When Fe3Cd2 (space group #166) is calculated with r2SCAN, the net magnetic moment is 0.00 μB per atom.

When Mg2SnGeN4 (space group #7) is calculated with HSE06, the computed least direct gap is 3.05 eV and the computed band gap with spin-orbit coupling is 3.05 eV.

We ran GW (G0W0 from HSE06) on Th2N2Te (space group #139) and found that its computed band gap is 2.58 eV.

When BaNd2NiO5 (space group #71) is calculated with r2SCAN+U, the shear modulus is 63 GPa and the Young's modulus is 163 GPa.

When AgSnF6 (space group #2) (start: HSE06) is calculated with DFT (HSE06), the band gap of the HSE06 run from which G0W0 starts is 2.75 eV.

When Lu3Th (space group #194) is calculated with r2SCAN, the largest atomic moment is 0.21 μB, the magnetisation is 0.09 T, the size of the spin polarisation at Fermi level is 8 % and the lead of parallel spins over the best other order is 4 meV per magnetic atom.

We ran r2SCAN+rVV10, quasi-harmonic to first order on Cs2Na2B10O17 (space group #15) and found that its mean linear thermal expansion at 300 K by r2SCAN is 11.8 10⁻⁶/K, its mean Grüneisen parameter at 300 K by r2SCAN is 0.63, its thermal pressure coefficient at 300 K by r2SCAN is 1.20 MPa/K, its thermal expansion along a at 300 K by r2SCAN is 10.1 10⁻⁶/K, its thermal expansion along b at 300 K by r2SCAN is 3.0 10⁻⁶/K and its thermal expansion along c at 300 K by r2SCAN is 12.1 10⁻⁶/K.

We ran r2SCAN+U on ScTiO3 (space group #148) and found that its bulk modulus is 195 GPa.

We ran r2SCAN+D4 on P4S10 (space group P-1) and found that its net magnetic moment is 0.00 μB per atom.

In the lab, Na3PS4 (P-421c) shows a band gap of 4.05 eV (powder, UV-vis diffuse reflectance). When cubic Na3PS4 is calculated with HSE06, the computed band gap is 3.33 eV.

When the Mn2Pd3Sn (001) surface (space group #12) is calculated with r2SCAN, the surface energy is 1.27 J/m².

We ran r2SCAN+U on the NiMnIn2O6 (111) surface (space group #14) and found that its ionization potential is 6.34 eV.